crystal, symmetry, case, theory, remark, result, observed
platinum, Fm-3m, -, optB88-vdW, -, density of electronic states g(E) within roughly 0.4 eV on either side of the Fermi level 1.498 states/eV per atom, -
LaRhGe3, Fmm2, "point defect V_Ge^0 (4-fold site), 25-atom supercell, +1.2% in-plane biaxial strain, (110)-oriented in the ordered crystal's frame", optB88-vdW, -, density of electronic states g(E) within roughly 0.4 eV on either side of the Fermi level 0.396 states/eV per atom, -
KSn2AsBr2, P-6m2, "(11-20) surface plane, 8.3 Å thick", PBEsol, -, ionization potential 4.04 eV, -
Ge3Si, P63mc, "(10-10) surface plane, H-terminated 6.8 Å slab", WC, -, calculated min. direct gap 1.231 eV, -
indium monotelluride, R3m, "atomically thin sheet, layer count 3", PBE0@PBE, -, calculated min. direct gap 1.759 eV, "InTe (P63/mmc): band gap 2.1 eV (film, 1 layer, scanning tunnelling spectroscopy)"
zinc-blende gallium arsenide, F-43m, "point defect Sn_As, sublattice concentration 1/16", PBE+D3, doubtful: it includes the strain energy of another functional's geometry, substitution energy 1.42 eV, -
Ta2NbW3C5, P1, -, r²SCAN, -, density of electronic states g(E) within roughly 0.4 eV on either side of the Fermi level 0.366 states/eV per atom; mixing enthalpy with respect to Cm Nb3W3C5 and Cm Ta3W3C5 1.776 meV atom⁻¹, -
PdTe2, -, "(10-10) film, about 11 Å thick", PBE, -, E_vac − E_F 4.84 eV, -